With MACE-MPA-0 (machine-learned potential), we obtain for tetragonal Y2NiMg (P4/mmm, tetragonal) a V/N of 23.6 Å³/atom.
Calculations on zinc silicate-II (under an applied pressure of 9 GPa) with SCAN+rVV10 yield a V/N of 10.7 Å³/atom. Experiment gives Zn2SiO4 (R-3) at ambient pressure a volume of 12.42 Å³/atom (diffraction).
With r2SCAN+rVV10, we obtain for cubic Lu2NiZn (Fm-3m, cubic) a V/N of 18.8 Å³/atom.
Calculations on trigonal Zr2N (P-3m1, trigonal) with r²SCAN yield a V/N of 16.4 Å³/atom.
Calculations on monoclinic ordered Rb0.5K0.5O3 (C2/m, monoclinic) with LDA yield a V/N of 15.4 Å³/atom.
Calculations on monoclinic ordered Si0.5Ge0.5S2 (P21, monoclinic) with rVV10 yield a V/N of 23.9 Å³/atom.
Calculations on monoclinic Nb5Ga (P2/m, monoclinic) (uniaxial strain ∥ [100]: +0.75%) with PBEsol (remark: doubtful: it relaxed to a cell whose proportions differ from the given one's by over 8%) yield a V/N of 17.1 Å³/atom.
With HSE06, we obtain for PbGe2 (Cm) a V/N of 28.6 Å³/atom.
With r²SCAN, we obtain for orthorhombic KAlS2 (Ama2, orthorhombic) a V/N of 29.4 Å³/atom.
With HSE06, we obtain for YNiP (P63/mmc) a V/N of 16.7 Å³/atom.
Calculations on orthorhombic LaLi4In (Cmmm, orthorhombic) with HSE03 yield a V/N of 22.6 Å³/atom.
With HISS, we obtain for BaPt2Zn2 (I4/mmm) a V/N of 21.1 Å³/atom.
With optB88-vdW, we obtain for cubic TiNi2In (Fm-3m, cubic) a V/N of 14.3 Å³/atom.
With PBEsol, we obtain for tetragonal Cs3Au2I (P4/mmm, tetragonal) a V/N of 39.6 Å³/atom.
Calculations on tetragonal RuNiSi2 (P4mm, tetragonal) with vdW-DF2 yield a V/N of 13.5 Å³/atom.
With PBEsol, we obtain for cubic ZrPtCuAl (F-43m, cubic) a V/N of 15.7 Å³/atom.